Relaxed structures from a DFT study of interstitial Mn in PbZrO3 (Pbam)

They can include metastable forms and reference structures, such as a clean host or a free molecule. Learned potentials proposed many of the starting structures, and made any amorphous part.

A periodic cell (MnO48Pb16Zr16, charge -4, atomic moments summing to 1.1 μB), relaxed in r2SCAN with forces of up to 0.15 eV/Å left:
81
Lattice="-5.9157 0 8.2202 5.9157 0 8.2202 0 11.8259 0" pbc="T T T"
O -0.152 9.002 1.892
O -0.004 2.991 1.971
Zr 1.42 4.503 2.09
O 0.048 6.04 2.118
Zr -1.441 7.414 2.134
O 0.026 0.02 2.454
Pb 1.745 7.569 3.86
Pb -1.765 4.199 4.089
O -1.716 7.675 4.136
O 1.433 10.015 4.11
Pb -1.19 10.373 4.132
Pb 1.158 1.585 4.22
O -1.21 1.842 4.183
O 1.339 4.276 4.169
O -2.587 11.547 5.643
O 0.135 0.079 5.798
O -2.761 3.208 5.947
O -3.011 5.997 5.931
O 2.978 2.952 6.03
O 3.067 11.755 6
Zr 1.553 10.411 6.136
Zr 4.416 1.487 6.187
Zr 1.377 4.494 6.181
O 3.013 5.826 6.237
O 0.015 5.985 6.173
Zr -1.44 7.354 6.212
Zr -4.294 10.578 6.174
Zr -1.585 1.431 6.292
O -3.232 8.74 6.276
O -0.215 9.059 6.284
O 2.788 8.758 6.414
O 0.072 2.849 6.522
O -0.85 0.775 8.237
Pb -3.839 1.284 8.226
O 4.57 1.418 8.235
Pb 1.3 1.668 8.232
Mn -5.778 2.945 8.228
Pb -1.798 3.982 8.225
O 1.737 4.332 8.238
O -4.258 4.416 8.239
Pb 4.035 4.805 8.243
O 4.251 7.316 8.236
O -1.74 7.455 8.238
Pb 1.766 7.648 8.244
Pb -4.24 7.738 8.247
Pb 4.768 10.115 8.244
Pb -1.153 10.196 8.241
O -4.608 10.261 8.238
O 1.254 10.437 8.236
O 0.084 2.831 9.969
O 2.811 8.778 10.046
Zr -1.592 1.435 10.175
O 2.993 5.846 10.237
O -3.217 8.751 10.204
O -0.191 9.035 10.181
Zr 4.414 1.487 10.285
Zr 1.377 4.492 10.292
O -0.008 5.959 10.308
Zr -1.439 7.353 10.266
Zr 1.551 10.407 10.343
Zr -4.295 10.579 10.3
O 2.994 2.972 10.434
O -2.772 3.199 10.542
O -3.022 6 10.537
O 3.043 11.779 10.466
O 0.111 0.058 10.683
O -2.619 11.581 10.863
Pb 1.149 1.581 12.236
O -1.207 1.843 12.288
O 1.359 4.28 12.307
O -1.72 7.665 12.34
Pb -1.759 4.194 12.385
O 1.446 10.017 12.367
Pb -1.198 10.392 12.351
Pb 1.733 7.558 12.633
O 0.03 0.024 14.004
O 0.069 6.06 14.348
Zr -1.441 7.416 14.345
Zr 1.42 4.501 14.388
O -0.016 3.003 14.489
O -0.167 9.017 14.576

A periodic cell (MnO48Pb16Zr16, charge +4, net moment 3 μB), relaxed in HSE06 with forces of up to 0.13 eV/Å left:
81
Lattice="-5.9157 0 8.2202 5.9157 0 8.2202 0 11.8259 0" pbc="T T T"
O 0.249 2.825 1.899
O -0.265 9.128 1.876
Zr -1.409 7.366 2.046
Zr 1.454 4.559 2.086
O 0.053 5.974 2.137
O 0.215 0.23 2.184
O -1.374 1.736 4.133
O 1.647 4.222 4.123
Pb -1.8 4.358 4.121
Pb 1.879 7.422 4.142
O -1.563 7.779 4.099
O 1.244 10.065 4.074
Pb -1.154 10.159 4.126
Pb 1.098 1.503 4.647
O -2.961 5.948 5.808
O 2.964 5.958 5.828
O -0.062 0.014 5.897
O 2.75 0.149 5.986
Zr 4.266 1.44 6.104
O -0.047 5.871 6.118
Zr -1.423 7.367 6.137
Zr -1.628 1.456 6.198
Zr 1.433 4.524 6.164
Zr 1.51 10.303 6.154
O -3.203 0.178 6.262
O 0.276 2.767 6.308
O 3.202 3.159 6.279
O 2.801 8.765 6.297
O -0.189 9.023 6.334
O -2.701 3.17 6.37
O -3.064 8.793 6.387
Pb -4.865 1.163 7.623
Pb -1.756 4.452 8.147
O -1.161 1.258 8.209
O 4.66 1.296 8.17
Pb 4.174 4.294 8.215
O 1.837 4.728 8.219
O -4.078 4.817 8.219
O -1.763 7.072 8.212
O 4.169 7.17 8.213
Pb -4.104 7.403 8.194
Pb 1.802 7.432 8.23
Pb 4.683 10.243 8.175
Pb -1.155 10.268 8.222
O -4.769 10.594 8.196
O 1.217 10.592 8.201
Pb 1.19 1.459 8.252
O -3.033 2.81 10.085
O 0.157 2.869 10.098
O 3.183 3.102 10.086
O -3.13 8.74 10.089
O 2.732 8.69 10.1
O -0.221 9.04 10.126
Mn -4.372 1.513 10.181
Zr -4.412 10.266 10.246
O -3.085 0.141 10.286
Zr -1.393 1.458 10.265
Zr 4.363 1.46 10.286
Zr 1.458 4.451 10.265
Zr -1.375 7.325 10.255
Zr 1.583 10.37 10.254
O 3.048 11.769 10.33
O 0.143 6.004 10.402
O 0.012 0 10.472
O -2.856 5.845 10.585
O 3.007 5.927 10.645
Pb 1.804 7.315 12.18
Pb -1.112 10.133 12.19
Pb 1.139 1.58 12.327
O -1.265 1.765 12.322
O 1.674 4.094 12.327
O -1.602 7.728 12.313
O 1.287 10.108 12.316
Pb -1.799 4.447 12.462
O -0.037 5.847 14.239
O -0.012 0.051 14.261
Zr 1.509 10.225 14.34
Zr 1.464 4.497 14.387
Zr -1.393 7.354 14.391
O 0.308 2.749 14.517
O -0.166 8.997 14.54

A periodic cell (MnO48Pb16Zr16, charge +3, net moment 4 μB), relaxed in HSE06:
81
Lattice="-5.9157 0 8.2202 5.9157 0 8.2202 0 11.8259 0" pbc="T T T"
O -0.276 9.119 1.948
O 0.23 2.843 1.96
Zr -1.403 7.365 2.042
O 0.188 0.208 2.108
Zr 1.444 4.567 2.073
O 0.018 5.952 2.147
Pb -1.784 4.329 3.978
O -1.378 1.727 4.132
O 1.645 4.262 4.125
O -1.588 7.752 4.107
O 1.227 10.068 4.094
Pb 1.849 7.424 4.224
Pb -1.152 10.12 4.153
Pb 1.213 1.599 4.737
O 3.039 5.901 5.848
O -2.815 5.795 5.927
O 2.866 0.031 6.01
O 0.046 0.084 6.008
Zr 4.325 1.398 6.123
O 0.128 6.057 6.114
Zr -1.425 7.347 6.147
Zr -4.388 10.269 6.133
O -3.055 0.022 6.184
Zr -1.594 1.409 6.15
O 3.093 3.065 6.177
Zr 1.427 4.543 6.187
O 2.711 8.684 6.232
Zr 1.512 10.317 6.159
O 0.174 2.876 6.292
O -3.161 8.688 6.306
O -0.269 9.084 6.29
O -2.892 2.979 6.426
Pb -4.649 1.428 7.515
Pb -1.863 4.363 8.067
O -1.202 1.362 8.213
O 4.527 1.588 8.187
Pb 4.203 4.053 8.19
O 1.822 4.63 8.22
O -4.149 4.727 8.211
O -1.743 7.198 8.216
O 4.196 7.37 8.213
Pb -4.099 7.492 8.194
Pb 1.803 7.498 8.24
Pb 4.773 10.207 8.16
O -4.705 10.326 8.205
O 1.243 10.443 8.211
Pb 1.129 1.46 8.293
Pb -1.153 10.21 8.256
O -3.024 2.827 10.132
O -3.124 8.733 10.127
O -0.223 9.025 10.142
Mn -4.386 1.511 10.224
O 0.202 2.844 10.173
O 3.207 3.135 10.181
Zr 1.456 4.5 10.241
O 2.71 8.677 10.188
O -3.089 0.123 10.303
Zr -1.433 1.43 10.266
Zr 4.369 1.43 10.288
Zr -1.397 7.312 10.265
Zr -4.405 10.259 10.26
Zr 1.566 10.371 10.275
O 3 11.8 10.325
O 0.042 0.023 10.36
O 0.152 6.025 10.389
O -2.839 5.814 10.539
O 3.012 5.928 10.609
Pb 1.137 1.693 12.215
Pb 1.816 7.41 12.16
O -1.261 1.689 12.307
O 1.702 4.127 12.312
O -1.61 7.726 12.317
Pb -1.139 10.088 12.263
O 1.246 10.094 12.317
Pb -1.856 4.383 12.449
O 0.071 5.985 14.237
Zr 1.437 4.533 14.344
O 0.041 0.078 14.374
O 0.17 2.88 14.415
Zr -1.392 7.346 14.389
O -0.269 9.079 14.454

A periodic cell (MnO48Pb16Zr16, charge +2, net moment 3 μB), relaxed in HSE06 with forces of up to 0.14 eV/Å left:
81
Lattice="-5.9157 0 8.2202 5.9157 0 8.2202 0 11.8259 0" pbc="T T T"
O 0.183 2.839 1.922
O -0.247 9.103 1.895
Zr -1.408 7.394 2.045
Zr 1.425 4.531 2.074
O 0.037 5.97 2.165
O 0.162 0.163 2.253
O -1.463 1.752 4.108
O 1.658 4.194 4.138
Pb -1.826 4.404 4.051
O -1.613 7.749 4.105
O 1.299 10.014 4.096
Pb 1.856 7.477 4.18
Pb -1.112 10.265 4.171
Pb 1.397 1.61 4.729
O 0.043 0.029 5.895
O -2.823 5.788 5.874
O 3.052 5.863 5.851
O 2.987 11.776 6.012
Zr -1.542 1.44 6.114
O 0.088 6.034 6.078
Zr -1.433 7.376 6.144
Zr -4.363 10.269 6.133
O -2.928 11.752 6.091
Zr 4.381 1.463 6.166
Zr 1.412 4.543 6.181
Zr 1.543 10.332 6.169
O -3.183 8.653 6.335
O 2.71 8.666 6.28
O -0.26 9.077 6.311
O 0.121 2.91 6.373
O -2.875 2.987 6.433
O 3.061 3.027 6.369
Pb -4.583 1.388 7.582
Pb -1.849 4.419 8.094
O -1.173 1.172 8.213
O 4.689 1.196 8.181
Pb 4.13 4.302 8.203
O -4.159 4.778 8.211
O 1.796 4.782 8.224
O -1.779 7.102 8.211
O 4.162 7.172 8.215
Pb -4.135 7.423 8.213
Pb 1.771 7.447 8.241
Pb -1.172 10.294 8.206
Pb 4.729 10.367 8.206
O -4.733 10.511 8.181
O 1.204 10.572 8.208
Pb 1.159 1.552 8.271
O 3.131 3.074 10.013
O -3.041 2.821 10.073
O 0.125 2.888 10.052
O -3.155 8.704 10.093
O 2.725 8.674 10.119
O -0.202 9.016 10.081
O -3.079 0.109 10.331
Mn -4.42 1.49 10.262
Zr -1.457 1.46 10.264
Zr 4.366 1.455 10.278
Zr 1.431 4.479 10.271
Zr -1.396 7.368 10.261
Zr -4.404 10.278 10.251
Zr 1.561 10.348 10.258
O 3.019 11.761 10.344
O 0.113 6.009 10.411
O 0.05 0.035 10.55
O -2.841 5.787 10.558
O 3.026 5.891 10.614
Pb 1.823 7.41 12.208
Pb 1.127 1.477 12.268
O -1.333 1.762 12.309
O 1.678 4.125 12.309
O -1.634 7.705 12.317
O 1.309 10.017 12.307
Pb -1.827 4.487 12.388
Pb -1.111 10.228 12.362
O 0.083 0.07 14.074
O 0.084 6.01 14.228
Zr 1.41 4.494 14.347
Zr -1.399 7.38 14.399
O 0.087 2.935 14.495
O -0.269 9.094 14.474

A periodic cell (MnO48Pb16Zr16, charge +1, net moment 4 μB), relaxed in HSE06:
81
Lattice="-5.9157 0 8.2202 5.9157 0 8.2202 0 11.8259 0" pbc="T T T"
O 0.145 2.779 1.81
O -0.199 8.993 1.892
Zr 1.361 4.431 2.057
O -0.092 5.853 2.088
Zr -1.445 7.383 2.062
O 0.028 11.806 2.417
Pb 1.147 1.516 4.015
Pb -1.819 4.348 3.973
O -1.276 1.793 4.102
O 1.31 4.141 4.1
Pb 1.903 7.387 4.058
O -1.666 7.628 4.106
O 1.325 9.982 4.114
Pb -1.085 10.333 4.053
O 0.074 0.046 5.828
O 3.02 5.847 5.847
O -2.833 5.751 6.016
O -2.917 11.744 6.027
O 3.065 11.69 6.02
Zr -1.531 1.383 6.135
Zr 1.466 4.445 6.093
Zr -1.4 7.427 6.144
Zr 1.551 10.354 6.149
Zr 4.393 1.362 6.197
O 3.111 2.996 6.21
O -0.015 5.89 6.192
O -3.238 8.602 6.245
Zr -4.367 10.334 6.192
O -2.82 2.989 6.291
O -0.211 9.037 6.335
O 2.734 8.678 6.381
O 0.073 2.919 6.499
Pb -1.574 4.468 7.533
O -1.195 1.099 8.229
O 4.723 1.109 8.222
Pb -4.659 1.636 8.237
Pb 1.091 1.611 8.227
O -4.323 4.596 8.195
O 1.8 4.627 8.205
O 4.149 7.066 8.204
Pb -4.129 7.263 8.214
O -1.752 7.261 8.199
Pb 1.779 7.469 8.224
Pb -1.143 10.286 8.22
O -4.699 10.566 8.224
O 1.184 10.607 8.212
Pb 4.146 4.495 8.345
Pb 4.737 10.291 8.276
O 0.053 2.921 10.025
O 2.781 8.726 10.025
O -2.9 2.936 10.137
O 3.132 3.059 10.149
O -0.156 8.988 10.066
Zr -1.425 7.457 10.246
O -3.152 8.688 10.175
Zr -1.546 1.374 10.31
Zr 4.381 1.42 10.263
Mn -1.573 4.41 10.316
Zr 1.464 4.46 10.261
O -0.097 5.837 10.318
Zr -4.359 10.322 10.275
Zr 1.559 10.368 10.274
O -3.017 5.906 10.432
O -2.92 11.742 10.442
O 3.026 11.748 10.411
O 2.97 5.861 10.476
O 0.053 0.011 10.611
O 1.601 4.168 12.32
O -1.639 7.658 12.329
O 1.346 9.937 12.323
Pb 1.144 1.46 12.42
O -1.248 1.742 12.354
Pb 1.781 7.526 12.433
Pb -1.125 10.349 12.386
Pb -1.418 4.3 12.99
O 0.056 11.786 13.99
O 0.227 6.187 14.337
Zr 1.382 4.448 14.389
Zr -1.401 7.427 14.399
O 0.257 2.682 14.596
O -0.257 9.083 14.554

A periodic cell (MnO48Pb16Zr16, charge -1, net moment 4 μB), relaxed in HSE06 with forces of up to 0.14 eV/Å left:
81
Lattice="-5.9157 0 8.2202 5.9157 0 8.2202 0 11.8259 0" pbc="T T T"
O 0.17 2.893 1.755
Zr 1.435 4.505 2.003
O -0.163 9 1.965
Zr -1.393 7.43 2.057
Zr -1.525 1.484 2.176
O 0.012 5.935 2.165
O -0.028 11.797 2.402
Mn 2.935 0.149 4.108
O -2.266 1.109 4.108
Pb 0.831 1.871 4.109
O 1.608 4.149 4.109
Pb -1.831 4.587 4.105
Pb 1.846 7.458 4.112
O -1.674 7.662 4.109
O 1.642 10.143 4.107
Pb -1.302 10.554 4.107
O -2.936 5.892 5.783
O 2.989 5.9 5.766
O -0.03 11.795 5.821
Zr -1.525 1.487 6.039
O 0.016 5.938 6.053
Zr 4.402 1.49 6.19
Zr 1.436 4.505 6.214
Zr -1.393 7.429 6.159
O -0.162 8.997 6.249
Zr 1.518 10.342 6.164
Zr -4.376 10.398 6.223
O 3.073 11.727 6.24
O -2.796 3.055 6.375
O 3.149 3.102 6.447
O -3.148 8.709 6.382
O 2.748 8.684 6.386
O -2.805 11.655 6.37
O 0.17 2.894 6.467
Pb -1.329 10.554 8.103
O -1.161 1.16 8.155
Pb -4.746 1.559 8.19
Pb 1.17 1.56 8.244
Pb -1.753 4.321 8.169
O -4.122 4.797 8.2
O 1.795 4.797 8.239
O -1.761 7.099 8.216
O 4.157 7.101 8.221
Pb -4.128 7.52 8.202
Pb 1.787 7.52 8.236
O -4.774 10.524 8.233
O 1.145 10.52 8.203
O 4.755 1.158 8.283
Pb 4.163 4.32 8.268
Pb 4.588 10.548 8.331
O 0.145 2.905 9.97
O -2.764 3.106 9.994
O -3.167 8.687 10.049
O 3.123 3.057 10.064
O 2.769 8.709 10.055
O 3.112 11.653 10.067
Zr -1.513 1.491 10.247
Zr -1.416 7.367 10.236
Zr 1.54 10.397 10.213
O -2.842 11.728 10.194
Zr 1.409 4.469 10.289
O -0.153 8.977 10.303
Zr -4.397 10.344 10.272
O -0.002 5.921 10.416
O 0.15 0.127 10.462
O -2.93 5.903 10.671
O 2.979 5.894 10.656
Pb 1.214 1.417 12.329
O -1.417 1.671 12.329
O 1.627 4.106 12.329
Pb -1.873 4.459 12.326
Pb 1.876 7.435 12.329
O -1.683 7.732 12.329
Pb -0.937 9.985 12.328
O 1.471 10.217 12.329
O 0.149 0.128 14.195
O 0.001 5.923 14.241
Zr 1.41 4.47 14.368
Zr -1.416 7.366 14.421
O -0.156 8.98 14.356
O 0.143 2.907 14.688

A periodic cell (MnO48Pb16Zr16, charge -2, net moment 1 μB), relaxed in HSE06 with forces of up to 0.11 eV/Å left:
81
Lattice="-5.9157 0 8.2202 5.9157 0 8.2202 0 11.8259 0" pbc="T T T"
O 0.03 3.001 1.819
O -0.188 8.988 1.767
Zr 1.413 4.442 2.016
Zr -1.39 7.387 2.039
O 0.122 6.031 2.178
O 0 0.005 2.328
Zr 1.582 10.379 2.301
Pb 1.01 1.472 4.081
O -1.952 1.665 4.102
O 1.715 4.247 4.095
Pb -1.862 4.395 4.068
Pb 1.773 7.33 4.131
O -1.61 7.761 4.099
O 0.889 9.598 4.098
Pb -1.333 10.209 4.208
O -2.846 5.863 5.736
O 0.025 0.044 5.815
O 3.124 5.823 5.863
Zr 1.584 10.389 5.896
O 0.166 6.08 6.016
Zr -1.514 1.481 6.136
O 3.105 11.793 6.054
Zr 1.416 4.427 6.177
Zr -1.392 7.375 6.172
O 2.717 8.65 6.217
Zr -4.351 10.358 6.23
O 0.001 3.022 6.328
O -3.18 8.684 6.307
O -2.838 11.729 6.262
O 3.071 3.049 6.419
O -0.303 9.085 6.351
O -2.888 3.012 6.502
Pb -4.713 1.399 8.083
Pb 1.774 7.487 8.123
Pb -1.14 10.391 8.124
O 1.252 10.596 8.107
O -1.171 1.218 8.176
O 4.734 1.242 8.235
Pb -1.772 4.283 8.246
Pb 4.156 4.276 8.184
O -4.141 4.854 8.212
O 1.768 4.854 8.2
O 4.145 7.142 8.212
O -1.748 7.17 8.202
Pb -4.163 7.533 8.329
Pb 4.808 10.367 8.346
O -4.635 10.58 8.296
Pb 1.24 1.335 8.371
O 3.058 3.044 9.943
O 0.08 3.001 9.956
O -2.835 3.052 9.986
O 2.797 8.73 10.06
O -0.166 9.043 10.121
O 2.998 11.814 10.129
Zr 1.435 4.441 10.246
Zr -1.379 7.335 10.225
O -3.151 8.681 10.185
Zr 1.573 10.34 10.197
O 0.227 0.199 10.318
Zr -1.472 1.517 10.251
Zr 4.403 1.468 10.292
O 0.132 6.012 10.395
O -2.821 11.802 10.368
O -2.798 5.829 10.538
O 3.051 5.875 10.673
Mn -2.686 0.15 12.321
Pb 1.352 1.169 12.305
O -1.295 1.669 12.317
O 1.678 4.128 12.321
Pb -1.857 4.508 12.311
O -1.522 7.622 12.323
Pb -1.105 9.892 12.323
O 1.615 10.434 12.313
Pb 1.861 7.29 12.361
O 0.157 6.036 14.234
O 0.252 0.221 14.311
Zr -1.474 1.519 14.385
Zr 1.441 4.438 14.392
Zr -1.379 7.33 14.418
O -0.203 9.058 14.534
O 0.067 3.019 14.693

A periodic cell (MnO48Pb16Zr16, charge -3), relaxed in HSE06:
81
Lattice="-5.9157 0 8.2202 5.9157 0 8.2202 0 11.8259 0" pbc="T T T"
O 0.018 3.033 1.795
O -0.179 8.964 1.768
Zr 1.426 4.441 2.013
Zr -1.387 7.384 2.031
Zr -1.47 1.474 2.121
O 0.128 6.029 2.18
Zr 1.605 10.386 2.304
O 0.001 11.793 2.28
Pb 1.081 1.405 4.074
O -2.092 1.642 4.105
O 1.726 4.219 4.095
Pb -1.868 4.399 4.066
Pb 1.772 7.337 4.135
O -1.604 7.75 4.098
O 0.883 9.61 4.096
Pb -1.327 10.164 4.224
O -2.848 5.864 5.724
O 3.127 5.83 5.845
O 0.024 0.01 5.851
Zr 1.606 10.4 5.891
O 0.171 6.079 6.014
Zr -1.477 1.484 6.094
Zr 4.405 1.484 6.16
Zr 1.428 4.423 6.179
Zr -1.391 7.369 6.182
O 2.708 8.636 6.212
Zr -4.357 10.364 6.216
O 3.143 11.741 6.154
O -0.009 3.05 6.348
O -3.183 8.683 6.29
O -0.306 9.068 6.341
O -2.83 11.729 6.264
O 3.065 3.049 6.446
O -2.883 3.016 6.491
Pb -4.713 1.404 8.051
Pb 1.782 7.504 8.119
Pb -1.136 10.43 8.11
O 1.261 10.576 8.117
O -1.174 1.246 8.155
Pb -1.749 4.232 8.232
Pb 4.181 4.224 8.203
O -4.145 4.859 8.209
O 1.763 4.86 8.203
O -1.745 7.18 8.208
O 4.146 7.153 8.205
O 4.727 1.276 8.257
Pb -4.163 7.562 8.337
O -4.622 10.544 8.284
Pb 1.251 1.332 8.398
Pb 4.815 10.41 8.377
O -2.843 3.046 9.96
O 0.068 3.01 9.976
O 3.062 3.047 9.958
O 2.794 8.729 10.071
O -0.175 9.062 10.146
O 3.019 11.808 10.131
Zr 1.431 4.439 10.238
Zr -1.369 7.348 10.233
O -3.158 8.664 10.188
Zr 1.571 10.348 10.21
O 0.243 0.224 10.285
Zr -1.506 1.482 10.257
O -2.778 11.745 10.264
O 0.141 6.025 10.406
O -2.79 5.832 10.554
O 3.051 5.874 10.684
Mn -2.679 0.16 12.32
Pb 1.361 1.2 12.306
O -1.372 1.692 12.318
O 1.679 4.13 12.321
Pb -1.849 4.49 12.311
O -1.515 7.656 12.322
Pb -1.242 9.962 12.324
O 1.585 10.443 12.313
Pb 1.861 7.298 12.362
O 0.162 6.047 14.223
O 0.265 0.245 14.347
Zr 1.439 4.438 14.4
Zr -1.371 7.345 14.408
O -0.215 9.076 14.501
O 0.061 3.025 14.675

A periodic cell (MnO48Pb16Zr16, charge -3, net moment 2 μB), relaxed in HSE06 with forces of up to 0.12 eV/Å left:
81
Lattice="-5.9157 0 8.2202 5.9157 0 8.2202 0 11.8259 0" pbc="T T T"
O -0.217 8.963 1.818
O 0.183 2.891 1.855
Zr 1.443 4.502 2.023
O 0.044 11.794 1.996
Zr -1.495 1.479 2.198
O 0.033 5.951 2.166
Zr 1.599 10.393 2.285
O -2.309 1.602 4.096
Pb 0.961 1.609 4.092
O 1.647 4.216 4.098
Pb -1.851 4.456 4.076
Pb 1.82 7.357 4.097
O -1.636 7.766 4.096
O 0.9 9.677 4.093
Pb -1.355 10.077 4.172
O -2.91 5.881 5.698
O 3.051 5.85 5.795
Zr 1.601 10.398 5.903
Zr -1.493 1.485 5.999
O 0.043 5.958 6.033
O 3.094 11.793 6.093
Zr 4.446 1.5 6.177
Zr 1.444 4.492 6.178
Zr -1.434 7.35 6.208
O 2.747 8.662 6.184
Zr -4.352 10.435 6.192
O 0.032 11.789 6.17
O 0.181 2.897 6.349
O -3.159 8.679 6.264
O -0.271 9.002 6.324
O -2.802 11.726 6.29
O -2.75 3.102 6.387
O 3.177 3.111 6.367
Pb -1.079 10.505 7.988
Pb 1.689 7.836 8.143
O 1.399 10.247 8.127
O -1.235 1.438 8.155
Pb -4.778 1.563 8.234
Pb 1.137 1.565 8.212
Pb -1.756 4.195 8.2
Pb 4.161 4.198 8.231
O -4.145 4.683 8.2
O 1.783 4.68 8.216
O -1.749 7.186 8.216
O 4.158 7.156 8.196
O 4.676 1.455 8.262
Pb -4.248 7.851 8.295
O -4.483 10.244 8.278
Pb 4.807 10.505 8.466
O -2.748 3.094 10.029
O 3.169 3.102 10.042
O 0.22 2.887 10.05
O 2.789 8.707 10.089
O 3.13 11.712 10.108
O 0.178 0.104 10.19
Zr -1.471 1.498 10.247
Zr 1.447 4.504 10.242
Zr -1.391 7.345 10.219
Zr 4.474 7.367 10.217
O -3.164 8.663 10.241
O -0.124 8.96 10.189
Zr 1.574 10.425 10.245
O -2.804 11.776 10.329
O 0.039 5.922 10.412
O -2.87 5.851 10.602
O 3.011 5.872 10.712
Mn -2.761 0.192 12.32
O -1.293 1.65 12.321
Pb 1.293 1.598 12.326
O 1.669 4.016 12.317
Pb -1.871 4.44 12.329
O -1.583 7.659 12.317
Pb -1.106 9.911 12.324
O 1.688 10.232 12.317
Pb 1.837 7.516 12.382
O 0.051 5.927 14.208
O 0.15 0.083 14.437
Zr 1.45 4.49 14.394
Zr -1.398 7.34 14.42
O -0.128 8.948 14.434
O 0.226 2.88 14.579

A periodic cell (MnO48Pb16Zr16, charge -4, net moment 3 μB), relaxed in HSE06 with forces of up to 0.14 eV/Å left:
81
Lattice="-5.9157 0 8.2202 5.9157 0 8.2202 0 11.8259 0" pbc="T T T"
O -0.164 8.985 1.912
O 0.017 2.983 2.038
Zr 1.425 4.528 2.105
O 0.016 6.016 2.125
Zr -1.441 7.415 2.136
O 0.034 0.018 2.447
Pb 1.777 7.596 3.839
Pb -1.796 4.16 4.073
O -1.721 7.653 4.135
O 1.434 10.032 4.101
Pb -1.181 10.38 4.118
Pb 1.121 1.58 4.193
O -1.227 1.826 4.19
O 1.414 4.333 4.183
O -2.592 11.555 5.617
O 0.135 0.069 5.801
O -2.76 3.213 5.948
O -3.023 6.029 5.946
O 3.006 2.971 6.034
O 3.068 11.745 5.963
Zr 1.569 10.416 6.123
Zr 4.412 1.491 6.199
Zr 1.361 4.492 6.182
O -0.012 5.958 6.198
Zr -1.426 7.353 6.212
Zr -4.277 10.585 6.18
Zr -1.564 1.418 6.254
O 2.988 5.841 6.291
O -3.222 8.755 6.271
O -0.199 9.039 6.294
O 2.791 8.765 6.4
O 0.088 2.841 6.492
O -0.852 0.801 8.238
Pb -3.731 1.184 8.226
O 4.407 1.346 8.236
Pb 1.272 1.668 8.231
Mn -5.778 2.866 8.239
Pb -1.89 3.978 8.228
O 1.73 4.327 8.238
O -4.258 4.537 8.236
Pb 3.954 4.863 8.243
O 4.253 7.318 8.236
O -1.742 7.458 8.237
Pb -4.194 7.726 8.246
Pb 1.776 7.703 8.242
Pb 4.811 10.102 8.244
O -4.64 10.211 8.237
Pb -1.101 10.206 8.238
O 1.269 10.443 8.235
O 0.098 2.827 9.995
O 2.808 8.78 10.062
Zr -1.57 1.422 10.216
O 2.975 5.854 10.181
O -3.209 8.766 10.208
O -0.179 9.018 10.169
Zr 4.406 1.487 10.274
Zr 1.359 4.49 10.291
O -0.027 5.939 10.281
Zr -1.424 7.352 10.264
Zr -4.278 10.587 10.294
O 3.017 2.985 10.434
Zr 1.564 10.41 10.356
O -2.767 3.206 10.534
O -3.033 6.033 10.519
O 3.043 11.765 10.509
O 0.113 0.051 10.681
O -2.622 11.589 10.888
Pb 1.117 1.574 12.256
O -1.219 1.833 12.284
O 1.423 4.333 12.292
O -1.725 7.642 12.34
Pb -1.795 4.159 12.399
O 1.444 10.033 12.375
Pb -1.192 10.403 12.372
Pb 1.766 7.586 12.651
O 0.037 0.022 14.012
O 0.036 6.035 14.342
Zr -1.441 7.416 14.341
O 0.006 2.999 14.439
Zr 1.427 4.526 14.368
O -0.177 8.999 14.557

A periodic cell (MnO48Pb16Zr16, charge -5, net moment 2 μB), relaxed in HSE06 with forces of up to 0.13 eV/Å left:
81
Lattice="-5.9157 0 8.2202 5.9157 0 8.2202 0 11.8259 0" pbc="T T T"
O -0.135 8.921 1.788
O 0.282 2.762 1.863
O -0.206 11.716 2.03
Zr 1.443 4.462 2.066
O -0.109 5.782 2.14
Zr -1.432 7.342 2.063
O 1.157 10.225 4.031
O -1.057 1.746 4.093
Pb 1.305 1.691 4.127
O 1.494 4.048 4.11
Pb -1.904 4.37 4.106
Pb 1.761 7.44 4.092
O -1.516 7.696 4.132
Pb -1.193 10.206 4.155
O 2.845 6.026 5.701
O -3.085 0.128 5.964
O -3.032 6.031 5.958
Zr -1.514 1.494 6.15
Zr 4.359 1.547 6.129
Zr 1.673 10.361 6.101
O -0.187 11.65 6.078
O -2.702 3.188 6.231
Zr 1.442 4.446 6.171
O -0.102 5.8 6.173
Zr 4.455 7.294 6.205
Zr -1.415 7.37 6.19
O 2.643 0.349 6.334
O 0.31 2.718 6.285
O 3.216 3.269 6.328
O -0.029 8.912 6.339
O -2.988 8.873 6.474
O 2.859 8.818 6.814
Pb -1.09 10.429 7.978
Pb 1.326 1.279 8.121
Pb -4.062 7.706 8.13
O -4.704 10.528 8.102
O -1.323 1.333 8.154
Pb -4.808 1.389 8.226
Pb 4.23 4.381 8.217
O 1.787 4.622 8.211
O 4.239 6.963 8.231
O 1.227 10.699 8.238
O 4.549 1.461 8.255
Pb -1.687 4.55 8.298
O -4.109 4.705 8.258
O -1.763 7.113 8.287
Pb 1.717 7.593 8.4
Pb 4.515 10.235 8.441
O 2.994 8.917 9.875
O 0.181 8.705 9.954
O -3.102 8.865 9.993
O -2.718 3.245 10.081
Zr -4.429 10.453 10.144
O -3.191 0.208 10.168
Zr -1.539 1.54 10.249
O 0.157 2.834 10.196
O 3.223 3.234 10.247
Zr 1.372 4.44 10.227
O -0.19 5.713 10.151
Zr 4.38 1.49 10.293
O 2.822 0.116 10.39
Zr -1.398 7.51 10.408
O -0.196 11.754 10.354
O 2.823 6.073 10.544
Zr 1.372 10.387 10.52
O -3.019 6.034 10.745
Pb -1.566 4.694 12.247
Mn -0.384 0.063 12.299
Pb 1.775 1.481 12.317
O -1.743 1.614 12.31
O 2.007 9.632 12.307
O 1.536 4.424 12.351
O -0.873 6.886 12.361
Pb 1.66 7.277 12.396
Pb -1.902 9.704 12.461
Zr 1.374 10.398 14.13
O -0.155 8.864 14.343
O -0.171 11.816 14.262
Zr 1.424 4.442 14.46
O 0.207 2.81 14.567
O -0.153 5.692 14.562
